Simulation summary

Calculations on RbN3 [P4/mmm] (+3% biaxial strain in the (100) plane) with r2SCAN+D3(BJ) yield an average volume per atom of 19.9 Å3/atom.
Calculations on C [R-3m] (-4.5% biaxial strain in the (0001) plane) with rev-vdW-DF2 yield an average volume per atom of 8.0 Å3/atom. Experiment gives unstrained C (Fd-3m) a volume of 5.67 Å³/atom (diffraction).
Calculations on chromium metal [Im-3m] (under 8 GPa pressure) with MEAM (force field) yield an average volume per atom of 11.5 Å3/atom. When Cr (Im-3m) at ambient pressure is measured, the volume is 11.99 Å³/atom (diffraction).
With r2SCAN, we obtain for rock-salt LaS [Fm-3m] (+2% biaxial strain in the (001) plane) an average volume per atom of 26.4 Å3/atom. As measured, unstrained LaS (Fm-3m) has a volume of 24.24 Å³/atom (diffraction).